Q: What does r²SCAN give for Fr3RbCu4 (Pmmm) (+0.5% biaxial strain in the (001) plane)?
A: The cell parameter a is 4.332 angstrom, the lattice parameter b is 6.132 angstrom, the c is 12.14 angstrom, the volumetric mass density is 5.194 g/cc, the mean nearest-neighbour distance is 3.682 angstrom and the shortest Cu nearest-neighbour distance is 3.614 angstrom.

Task: estimate the HSE06+D3 result for CO2 (Pnma) (at a pressure of 1 GPa) (remark: doubtful: two programs disagree under rVV10).
Answer: cell parameter a 8.881 angstrom and volume change -9.741 %

Task: estimate the r²SCAN result for ordered Sn1.5Si1.5Pb (P3m1) (at a pressure of 2 GPa).
Answer: cell parameter a 4.350 angstrom, c 14.35 angstrom, volumetric mass density 6.037 g/cc, mean nearest-neighbour distance 2.608 angstrom, shortest Pb nearest-neighbour distance 2.660 angstrom and longest Pb bond length in the first coordination shell 2.890 angstrom

Task: estimate the HSE06 result for Cd3BeS2Te2 (Pm) ((001) plane strained biaxially by -1.5%).
Answer: cell parameter a 7.185 angstrom, lattice parameter b 4.165 angstrom, c 7.495 angstrom, volumetric mass density 5.236 g/cc, mean nearest-neighbour distance 2.403 angstrom and shortest Te nearest-neighbour distance 2.449 angstrom

Task: estimate the PBEsol result for Fe3CoPt2 intermetallic (P2/m) ((010) plane strained biaxially by -1.2%).
Answer: cell parameter a 4.342 angstrom, lattice parameter b 2.741 angstrom, c 6.321 angstrom, volumetric mass density 13.71 g/cc, mean nearest-neighbour distance 2.457 angstrom and shortest Pt nearest-neighbour distance 2.575 angstrom

Q: What does PBEsol give for CoGaGe (cobalt gallium germanide) (P4/nmm)?
A: The cell parameter a is 3.920 angstrom, the c is 5.455 angstrom, the volumetric mass density is 7.975 g/cc and the mean nearest-neighbour distance is 2.449 angstrom.

Task: estimate the r²SCAN result for LaPtAlGe (lanthanum platinum aluminum germanide) (Cmcm).
Answer: cell parameter a 4.345 angstrom, lattice parameter b 17.98 angstrom, c 4.313 angstrom, volumetric mass density 8.547 g/cc, mean nearest-neighbour distance 2.682 angstrom and shortest Ge nearest-neighbour distance 2.466 angstrom

Task: estimate the HSE06 result for ordered In0.6Ga0.4P0.8As0.2 (I-4m2) (at a pressure of 1.5 GPa).
Answer: cell parameter a 4.038 angstrom, c 28.82 angstrom, volumetric mass density 4.824 g/cc, mean nearest-neighbour distance 2.451 angstrom, shortest As nearest-neighbour distance 2.578 angstrom and longest As bond length in the first coordination shell 2.578 angstrom

Task: estimate the r2SCAN+D3(BJ) result for AgNCO (P21/m) (at a pressure of 1.5 GPa).
Answer: cell parameter a 3.211 angstrom, lattice parameter b 6.017 angstrom, c 5.552 angstrom, volumetric mass density 4.652 g/cc, mean nearest-neighbour distance 1.426 angstrom and shortest C nearest-neighbour distance 1.195 angstrom
Experimentally, AgNCO (P21/m) has a = 5.474, b = 6.378, c = 3.417 Å (neutron powder diffraction, on the paper's own axes). Experimentally, AgNCO (P21/m) at ambient pressure has a density of 4 g/cm³ (293 K).

Q: What does r²SCAN give for MnPtAl intermetallic (P63/mmc)?
A: The cell parameter a is 4.327 angstrom, the c is 5.505 angstrom, the volumetric mass density is 10.31 g/cc and the mean nearest-neighbour distance is 2.583 angstrom.

Task: estimate the HSE06 result for Ga2SiGeO6 (P31m) (at 9 GPa).
Answer: cell parameter a 4.836 angstrom, c 5.604 angstrom, volumetric mass density 4.918 g/cc, mean nearest-neighbour distance 1.747 angstrom, shortest O nearest-neighbour distance 1.631 angstrom and longest O bond length in the first coordination shell 1.920 angstrom

Task: estimate the HSE06 result for InGaAl8As4P6 (Pm) (+1.5% biaxial strain in the (001) plane).
Answer: cell parameter a 6.956 angstrom, lattice parameter b 4.011 angstrom, c 16.18 angstrom, volumetric mass density 3.294 g/cc, mean nearest-neighbour distance 2.407 angstrom and shortest Al nearest-neighbour distance 2.353 angstrom

Task: estimate the r²SCAN result for YRu intermetallic (P63/mmc).
Answer: cell parameter a 4.707 angstrom, c 4.784 angstrom, volumetric mass density 6.872 g/cc and mean nearest-neighbour distance 2.681 angstrom

Q: What does r²SCAN give for Rb4O8ICl3 (Imm2)?
A: The cell parameter a is 6.449 angstrom, the lattice parameter b is 15.67 angstrom, the c is 6.495 angstrom, the volumetric mass density is 3.558 g/cc, the mean nearest-neighbour distance is 1.972 angstrom and the shortest O nearest-neighbour distance is 1.573 angstrom.

Task: estimate the r²SCAN result for NaSbS2 (C2/m).
Answer: cell parameter a 12.71 angstrom, lattice parameter b 5.549 angstrom, c 5.867 angstrom, volumetric mass density 3.731 g/cc, mean nearest-neighbour distance 2.579 angstrom and lattice angle β of the conventional cell 116.0 degrees
In the lab, NaSbS2 (β, NaCl type, high-temperature modification, Fm-3m) shows a density of 3.54 g/cm³ (directly measured, not X-ray density).

Q: What does r²SCAN give for CsGeO6I (P312) (remark: doubtful: two programs disagree under PBEsol)?
A: The cell parameter a is 5.042 angstrom and the mean nearest-neighbour distance is 2.022 angstrom.